{"formula": "zinc germanium diarsenide", "sg": "I4̄2d", "xc": "dielectric-dependent hybrid r2SCAN", "calculated SOC-corrected band gap [eV]": 1.00, "measured": "band gap = 1.15 eV"}
{"formula": "cadmium tin diphosphide", "sg": "I4̄2d", "xc": "HSE06 hybrid DFT", "calculated SOC-corrected band gap [eV]": 1.21, "measured": "band gap = 1.23 eV (77 K, direct, A transition, photoluminescence)"}
{"formula": "silver selenogallate", "sg": "I4̄2d", "xc": "dielectric-dependent hybrid r2SCAN", "calculated SOC-corrected band gap [eV]": 1.63, "measured": "band gap = 1.83 eV (direct)"}
{"formula": "AgAlSe2", "sg": "I-42d", "xc": "dielectric-dependent hybrid r2SCAN", "calculated SOC-corrected band gap [eV]": 2.81, "measured": "band gap = 2.55 eV (chalcopyrite)"}
{"formula": "zinc tin diarsenide", "sg": "I4̄2d", "xc": "dielectric-dependent hybrid r2SCAN", "calculated SOC-corrected band gap [eV]": 0.65, "measured": "band gap = 0.73 eV (chalcopyrite, at Γ)"}
{"formula": "ordered Cd₀.₅Zn₀.₅Te", "sg": "P4̄m2", "xc": "dielectric-dependent hybrid r2SCAN", "calculated SOC-corrected band gap [eV]": 1.83}
{"formula": "CuBSe₂", "sg": "I4̄2d", "xc": "dielectric-dependent hybrid r2SCAN", "calculated SOC-corrected band gap [eV]": 2.39}
{"formula": "germanium", "sg": "Fd3̄m", "xc": "HSE06 hybrid DFT", "calculated SOC-corrected band gap [eV]": 0.72}